Simulation summary

When Pt (Fm-3m) is measured, the volume is 15.08 Å³/atom (diffraction). When Pt in Im-3m is calculated with DFT-LDA, the atomic volume is 14.9 Å3/atom.